Computed values

With N12, we obtain for ZrRu2In in Cmmm a volume of 16.7 Å³ per atom.
With r2SCAN+rVV10, we obtain for PdFe8 in I4/mmm a volume of 12.1 Å³ per atom.
With HSE06, we obtain for BeCd2Zn5Te8 in R3m a volume of 29.7 Å³ per atom.
Calculations on Y2MnZnC in P4/mmm with HSEsol (remark: doubtful) yield a volume of 19.3 Å³ per atom.
Calculations on cubic SrF2 in Fm-3m (fluorite (C1) input geometry) with PBEsol yield a volume of 15.9 Å³ per atom. Experimentally, it has a volume of 16.26 Å³/atom (diffraction).
With PET-OMAD-S (machine-learned potential), we obtain for Cu2Al2SeS3 in C2 (under uniaxial strain of +2% in the [010] direction) a volume of 18.9 Å³ per atom.
Calculations on HfCuSi2 in P4/nmm (-2.4% biaxial strain in the (001) plane) with r2SCAN+SOC yield a volume of 14.7 Å³ per atom.
Calculations on Hf2Pb2CGe3 in Pmm2 with optB86b-vdW yield a volume of 26.0 Å³ per atom.
Calculations on orthorhombic CsPbBr3 in Pnma with MACE-MPA-0 (machine-learned potential) yield a volume of 40.8 Å³ per atom. Experiment gives it a volume of 39.66 Å³/atom (293 K, diffraction).
With PET-OMAD-S (machine-learned potential), we obtain for CaAu2GaAl in I-4m2 a volume of 20.0 Å³ per atom.
Calculations on Pt3Pd2 in P-3m1 with HSE06 yield a volume of 15.0 Å³ per atom.
Calculations on TaMo5 in P2/m with HSE12s yield a volume of 15.7 Å³ per atom.
With r2SCAN+SOC, we obtain for half-Heusler MgAuSn a volume of 22.1 Å³ per atom. Experimentally, it has a volume of 21.95 Å³/atom (diffraction).
With PBEsol0, we obtain for Ge7S3Se4 in R3m a volume of 21.3 Å³ per atom.
With MACE-MPA-0 (machine-learned potential), we obtain for Mg3V2O8 in Cmce a volume of 11.5 Å³ per atom.
With BEEF-vdW, we obtain for Mg4Al in Immm a volume of 21.4 Å³ per atom.
Calculations on BeHg3Se2Te2 in Pmm2 with r2SCAN yield a volume of 28.9 Å³ per atom.
Calculations on ZrTiTe4 in C2/m (pressure: 1 GPa) with r2SCAN+D3(BJ) yield a volume of 28.0 Å³ per atom.
Calculations on CaCu4P2 in R-3m (+1% biaxial strain parallel to (0001)) with r2SCAN yield a volume of 14.9 Å³ per atom.
Calculations on In2GaAlSb4 in I-42m with r2SCAN yield a volume of 32.1 Å³ per atom.
With BEEF-vdW, we obtain for BaPtSnGe2 in I4mm a volume of 24.5 Å³ per atom.
Calculations on ScZrP in P4/nmm with PBEsol yield a volume of 18.4 Å³ per atom.
With r2SCAN, we obtain for HgZn3S4 in P-43m a volume of 21.0 Å³ per atom.
With HSE06, we obtain for VPd3 in Pm-3m (remark: doubtful) a volume of 15.0 Å³ per atom. When VPd3 (I4/mmm) is measured, the volume is 14.34 Å³/atom (diffraction).
With PET-OMat-S (machine-learned potential), we obtain for NiCuIn4 in I422 a volume of 19.3 Å³ per atom.
With HSE06, we obtain for Sc2HfCu in P4/mmm (under uniaxial strain of -0.5% in the [001] direction) a volume of 20.5 Å³ per atom.
Calculations on Zn2SSe in P3m1 with SG4 yield a volume of 20.8 Å³ per atom.
Calculations on CsInBr2 in R-3m (+1.5% biaxial strain parallel to (0001)) with CHGNet 0.3.0 (machine-learned potential) yield a volume of 43.8 Å³ per atom.
With r2SCAN+rVV10, we obtain for CoRhFeGa in Pmmm a volume of 12.5 Å³ per atom.
Calculations on BaPbSe2 in R-3m with HSE06 yield a volume of 32.8 Å³ per atom.
Calculations on MgZnO2 in P-3m1 with vdW-DF-cx yield a volume of 9.8 Å³ per atom.
With MACE-MPA-0 (machine-learned potential), we obtain for LaIrSiN in P4/nmm a volume of 16.7 Å³ per atom.